Calculated properties

formula & space group & case & method & remark & calculated direct band gap [eV] & expt. \\
\hline
CdZnSn$_{2}$O$_{6}$ & R3 & - & PBE0@PBE & - & 3.421 & - \\
LaY3N4 & Cmmm & +2% biaxial strain in the (001) plane & DFT (PBEsol) & doubtful: the gap is so narrow that the bands may be crossed or inverted & 0.105 & - \\
Ge3Si & R3m & -2.4% biaxial strain in the (11-20) plane & AM05 & doubtful: the gap is so narrow that the bands may be crossed or inverted & 0.232 & - \\
ZnGaPS & R3m & - & WC & - & 1.895 & - \\
GeSe & - & atomically thin sheet, under an in-plane biaxial strain of -2% & PW91 & doubtful & 1.197 & - \\
LiHF$_{2}$ & R-3m & - & r2SCANh & - & 10.22 & - \\
KLiTa2O6 & R3 & - & DFT (PBEsol) & - & 2.819 & - \\
Zn$_{8}$S$_{5}$Se$_{3}$ & P3m1 & (0001) plane strained biaxially by -1% & DFT (PBEsol) & - & 1.391 & - \\
ScB2N3 & P3m1 & on the lattice of AlB2N3 & hybrid DFT (HSE06) & - & 2.614 & - \\
AlB$_{3}$N$_{4}$ & Pmm2 & under 1 GPa pressure & PBE0@PBE & - & 5.405 & - \\
zinc-blende GaP & F-43m & - & PBEsol0 & - & 2.973 & smallest direct gap 2.9 eV (sphalerite) \\
GaAl2N3 & P3m1 & +1% biaxial strain in the (0001) plane & PBE0@PBE & - & 4.911 & GaAl2N3 (alloy, P63mc): band gap 4.87 eV (film, optical transmittance and reflectance) \\
PtSe$_{2}$ & - & atomically thin sheet & HSE06@PBE & - & 2.122 & - \\
BiP & R3m & - & rVV10 & doubtful: the gap is so narrow that the bands may be crossed or inverted & 0.317 & - \\
MgZnO$_{2}$ & Pmmn & (010) plane strained biaxially by +2% & GW (G0W0 from PBEsol) & - & 4.690 & MgZnO2 (alloy, P63mc): band gap 4.5 eV (film) \\
Ga$_{3}$PAsSb & Imm2 & uniaxial [001] strain of +1.2% & HSE06@PBE & - & 0.953 & - \\
SnSSe & - & sheet & DFT-LDA & - & 1.219 & - \\
GaAlBN$_{3}$ & Cmcm & - & HSE06@PBE & - & 3.597 & - \\
GeHf$_{5}$N$_{8}$ & I-4 & - & hybrid DFT (HSE06) & - & 2.561 & - \\
HfZrSi$_{2}$O$_{8}$ & Pmm2 & - & DFT (PBEsol) & - & 3.137 & - \\
CaIrO3-type Ga$_{2}$O$_{3}$ & Cmcm & - & HSE06@PBE & - & 3.122 & Ga2O3 (β, C2/m): smallest direct gap 4.9 eV (ARPES) \\
KCuTiN2 & P-4m2, No. 115 & +0.5% (001) biaxial strain & GW (G0W0 from LDA) & - & 2.099 & - \\
YTaO$_{4}$ & P-4m2 & - & DFT (PBEsol) & - & 2.790 & YTaO4 (C2/c): band gap 5.0 eV (transmittance) \\
InGa$_{3}$Al$_{2}$N$_{6}$ & P3m1 & - & HSE06@PBE & - & 2.187 & - \\
zinc-blende GaAs & F-43m & under uniaxial strain of -4.5% in the [111] direction, other dimensions fixed & GW (G0W0 from PBE) & - & 0.604 & unstrained GaAs (zincblende, F-43m): band gap 1.42 eV (298 K) \\
Sn$_{4}$AsF$_{4}$Cl & Cm & under 4.5 GPa pressure & hybrid DFT (HSE06) & - & 0.480 & - \\
wurtzite BN & - & under uniaxial strain of +2.4% in the [1-100] direction, other dimensions fixed & revPBE & - & 7.737 & BN (hexagonal (h-BN), P63/mmc): smallest direct gap 6.45 eV (film, doped, 300 K, photocurrent excitation spectroscopy) \\
Hf$_{2}$ZrTiO$_{8}$ & I-42m & uniaxial [110] strain of +2% & hybrid DFT (HSE06) & - & 5.130 & - \\
GeSb$_{2}$Se$_{4}$ & - & atomically thin sheet, uniaxial strain ε$_{yy}$ = -1%, y in-plane and ⊥ shortest lattice vector & HSEsol & - & 0.608 & - \\
LaYAl$_{2}$S$_{6}$ & R32 & - & HSE06@PBE & - & 2.377 & - \\
Sc$_{2}$Ge$_{2}$Te$_{5}$ & P-3m1 & - & GW (G0W0 from PBE) & - & 1.048 & - \\
ZnSc2TiO6 & R3 & - & hybrid DFT (HSE06) & - & 5.198 & - \\